{"formula": "CDy₂F₂", "sg": "P-3m1, trigonal", "xc": "HSE06", "remark": "4f levels left out", "calculated direct gap Eg^dir [eV]": 2.05, "calculated E_gap with SO coupling [eV]": 1.88}
{"formula": "Hg2Sb2O7", "sg": "Fd-3m", "xc": "r2SCAN+rVV10", "calculated direct gap Eg^dir [eV]": 0.80}
{"formula": "low-temperature Al₁₁Mn₄", "xc": "r2SCAN", "maximum local magnetic moment [μ_B]": 2.62, "spontaneous magnetization [T]": 0.12, "absolute value of the spin polarization at EF [%]": 9}
{"formula": "AgAlHg₂S₄", "sg": "I-42m, tetragonal", "xc": "HSE06", "magnetic moment per atom [Bohr magnetons per atom]": 0.00}
{"formula": "hexagonal Li₂O₂", "sg": "P6₃/mmc, hexagonal", "xc": "HSEsol", "average volume per atom [Å³ per atom]": 7.8, "measured": "volume 8.47 Å³/atom (diffraction)"}
{"formula": "BiS₃Sb", "sg": "Pnma, orthorhombic", "xc": "Boltzmann equation in r2SCAN+rVV10", "relative coherence contribution to the lattice thermal conductivity at room temperature (BTE, r2SCAN) [%]": 16.00, "ratio of largest to smallest principal lattice thermal conductivity at room temperature from the phonon Boltzmann equation at the r²SCAN level": 4.71, "vdW-corrected r2SCAN phonon thermal conductivity κph in the direction of poorest heat conduction at room temperature [W/(m K)]": 0.66, "mean fractional phonon linewidth ⟨Γ/ω⟩ at room temperature from vdW-corrected r²SCAN [%]": 4.3, "mean κ_lat at room temperature obtained by solving the phonon Boltzmann equation with r2SCAN force constants [W/(m K)]": 1.59}
{"formula": "Ca₆O₈Ti", "sg": "Fm-3m, cubic", "xc": "r2SCAN", "BTE-calculated LTC along the a axis at room temperature using r2SCAN [W/(m K)]": 7.97, "lattice thermal conductivity along the b axis at room temperature (BTE, r2SCAN) [W/(m K)]": 7.97, "c-axis κ_lat at room temperature from first-principles Boltzmann transport (r²SCAN) [W/(m K)]": 7.97, "phonon mean free path at 50% cumulative lattice thermal conductivity at room temperature (BTE, r2SCAN) [nm]": 55.3, "isotope-pure κph at room temperature, averaged over directions (BTE, r2SCAN) [W/(m K)]": 8.04, "fractional four-phonon contribution to the inverse lifetime of heat-carrying phonons at room temperature from Boltzmann transport theory at the r2SCAN level [%]": 4.2}
{"formula": "IrSbSc", "sg": "F-43m, cubic", "xc": "r2SCAN", "compression modulus [GPa]": 136}